Task: estimate the GGA-PBE result for the Cd1 Se1 Sn2 Te2 (0 1 0) surface in P21/m (4.4 Å thick film).
Answer: theoretical smallest direct gap 1.083 eV

Q: What does HSE06@PBE give for MgSnP2 in I-42d?
A: The theoretical smallest direct gap is 1.891 eV.

Task: estimate the r²SCAN result for the Al2 S1 Se1 (1 0 0) surface in Pmn21 (3.7 Å thick film).
Answer: theoretical smallest direct gap 2.626 eV

Q: What does HSE06@PBE give for the N1 Nb1 O1 (1 1 0) surface in I41md (7.0 Å thick film)?
A: The theoretical smallest direct gap is 3.337 eV.
In experiments on N1 Nb1 O1 (P21/c), the band gap is 2.1 eV (film).

Q: What does HSE06@PBE give for NaYS2 in R-3m?
A: The theoretical smallest direct gap is 4.263 eV.

Q: What does PBE+D3(BJ) give for the Ag1 La1 O1 S1 (1 0 0) surface in P4/nmm (16.4 Å thick film)?
A: The theoretical smallest direct gap is 1.119 eV.

Task: estimate the PW91 result for the Ge1 O4 Si1 (1 1 0) surface in C2221 (15.2 Å thick film).
Answer: theoretical smallest direct gap 4.142 eV

Q: What does HSE06@PBE give for Li1 N3 Na2 O6 in Imm2?
A: The theoretical smallest direct gap is 4.311 eV.